ordered SrMgPtSi$_{1.5}$Ge$_{0.5}$ in C2, #5 by PET-MAD-S 1.6 (machine-learned potential) -> lowest optical phonon at the zone centre (negative if imaginary) 73.84 cm⁻¹
CsRbAgSb in P2$_1$/m, #11 by B3LYP -> calculated band gap 2.1 eV
NaBSiS4 in I-4 by DFT-HSE06 -> calculated smallest direct gap 4.598 eV
AuIn$_2$ in Fm$\bar{3}$m, #225, -1.6% uniaxial strain along [111] by HISS -> lowest optical phonon at the zone centre (negative if imaginary) 116.4 cm⁻¹
Sc$_2$SbAsO$_6$ in R3m, #160, -0.8% biaxial strain in the (10-10) plane by DFT-HSE06 -> calculated smallest direct gap 5.237 eV, energy relative to the unstrained cell 0.789 meV/atom, mean in-plane stress, positive in tension -1.075 GPa
NiZnGe in P4/nmm by r2SCAN+rVV10 (remark: doubtful: it includes the strain energy of another functional's geometry) -> formation energy -0.2 eV per atom
TiS in P6$_3$/mmc, #194, -0.8% biaxial strain in the (10-10) plane by DFT-PBEsol -> volume 14 Å³ per atom; vs measured: unstrained TiS (P63/mmc): volume = 15.18 Å³/atom (diffraction)
CsLiSe in P-6m2 by PBEsol+D3(BJ) -> shear modulus (Hill average) 16.14 GPa, Young's modulus (Hill average) 40.18 GPa, elastic constant C11 49.95 GPa, elastic constant C12 19.14 GPa, elastic constant C13 12.57 GPa
Sr$_2$AuSb in Fm$\bar{3}$m, #225 by SOGGA -> calculated smallest direct gap 0.627 eV
In6AlN6Sb in R3m by MACE-MPA-0 (machine-learned potential) -> elastic constant C44 12.78 GPa, Poisson's ratio (Hill average) 0.310, longitudinal speed of sound in a polycrystal 3.833 km/s, transverse speed of sound in a polycrystal 2.012 km/s, elastic Debye temperature 254.4 K
AlPO$_3$Se in P1, #1 by r2SCAN+rVV10 -> calculated smallest direct gap 4.287 eV
LiIr in P-6m2 by DFT-PBEsol -> volume 13 Å³ per atom; vs measured: volume = 13.36 Å³/atom (diffraction)
Rh2RuCuSc8 in I4/mmm by PET-MAD-S 1.6 (machine-learned potential) -> lowest optical phonon at the zone centre (negative if imaginary) 56.46 cm⁻¹
VMn2 in I4/mmm by DFT-HSE06 -> density of states within about 0.2 eV of the Fermi level 0.768 states/eV per atom, mean Fermi velocity 3.910 10⁵ m/s, shear modulus (Hill average) 154.8 GPa, Young's modulus (Hill average) 387.7 GPa, elastic constant C11 505.6 GPa, elastic constant C12 127.7 GPa
Ta$_3$WMo$_2$ in P4/mmm, #123 by DFT-r2SCAN -> lowest optical phonon at the zone centre (negative if imaginary) 65.11 cm⁻¹
SrTiSb in I4/mmm by MACE-MPA-0 (machine-learned potential) -> volume 28 Å³ per atom